First-principles data

DFT (PBE) run on LuCoGa5 [P4/mmm], -2% uniaxial strain along [001] finished: volume per atom = 17 Å³ per atom
BLYP run on trigonal In3PAsSb [P3m1], applied [1-100]–[0001] shear of +4.5% finished: computed E_gap = 0.0 eV
PBE0@PBE run on orthorhombic WSnO5 [Pmn21] finished: computed E_gap = 3.2 eV
BLYP run on ReVS4, freestanding sheet, both in-plane lattice constants changed by +2% finished: effective mass of electrons = 0.54 m0
DFT (PBE) run on wolframite WNiO4, +2.4% [100] uniaxial strain, lateral dimensions fixed finished: hole effective mass (harmonic mean over directions) = 2.571 m0, max. atomic spin moment ms = 1.568 μB, strain energy = 3.637 meV atom⁻¹, uniaxial stress (tension positive) = 4.865 GPa; vs observed: unstrained WNiO4 (P2/c): ordered moment = 2.25 μB (single crystal, for Ni, single-crystal neutron diffraction)
DFT (LDA) run on Hf3Zr3SiC2N3 [Cm], -0.8% biaxial strain in the (001) plane finished: computed E_gap = 0.0 eV
PBE+U run on Li2Zr2MnF14 [C2/m] finished: volume per atom = 14 Å³ per atom
DFT (LDA) run on tetragonal CuHgH2O2 [P-4m2] (remark: doubtful: it includes the strain energy of another functional's geometry) finished: E_f = -0.5 eV per atom
PET-MAD-S 1.6+D3(BJ) (machine-learned potential) run on rhombohedral Al7P3Sb4 [R3m] finished: volume per atom = 25 Å³ per atom
PET-OMat-S (machine-learned potential) run on trigonal VNa2F6 [P-31m] finished: modulus of rigidity (Hill average) = 22.42 GPa, isotropic Young's modulus in the Voigt–Reuss–Hill (VRH) scheme = 57.09 GPa, ΔE (vs. P-3m1 phase) = -59.12 meV atom⁻¹, isotropic Poisson ratio (VRH) = 0.274, polycrystalline longitudinal sound velocity = 4.978 km/s, transverse sound velocity vt of the polycrystalline aggregate = 2.779 km/s
PBE0 run on tetragonal In3P2Sb [I-4m2] finished: computed E_gap = 1.2 eV
DFT (PBE) run on Ta2VMoP4 [Pm], -2% uniaxial strain along [010] finished: computed E_gap = 0.0 eV
DFT (r2SCAN) run on tetragonal Mo3Nb2 [I4/mmm] finished: volume per atom = 16 Å³ per atom
PBE+U run on MgNiHfO4 [P4122] finished: magnetic moment per atom = 0.3 μ_B/atom
DFT (PBEsol) run on WMoO5 [Amm2] finished: DOS within ~0.4 eV of EF = 0.334 states/eV per atom
DFT (LDA) run on tetragonal WZrO5 [I4mm] finished: computed E_gap = 1.3 eV